Formula, Symmetry, System, Method, Maximum local spin moment [Bohr magnetons], Energy with respect to the ferromagnetically initialized state [meV per Ni atom], expt.
NiCO3, R-3c, spins alternating (10-10) planes, PBE, 1.578, -19.46, "NiCO3 (R-3c): ordered moment = 1.9 μB (for Ni, at 4.5 K, by neutron diffraction, on a powder)"